Calculated properties

r2SCAN predicts that Sc2Pd2Al (No. 71) has a V/N of 18.2 Å³ per atom.
r2SCAN+rVV10 predicts that CsTl3U2Te6 (C2/m) has a V/N of 38.1 Å³ per atom.
r2SCAN predicts that Nb2Cr4Ga3C3 (No. 15) has a V/N of 12.2 Å³ per atom.
r2SCAN+rVV10 gives CuAsO2 (No. 2) a V/N of 13.6 Å³ per atom.
r2SCAN+rVV10 gives RbCuWS4 (No. 11) a V/N of 25.4 Å³ per atom.
r2SCAN+rVV10 gives BaSnSe2F (No. 129) a V/N of 25.1 Å³ per atom.
As measured, MoP (P-6m2) has a volume of 14.35 Å³/atom (diffraction). r2SCAN gives hexagonal MoP a V/N of 14.4 Å³ per atom.
r2SCAN predicts that Pd3Zn5 (No. 65) has a V/N of 14.0 Å³ per atom.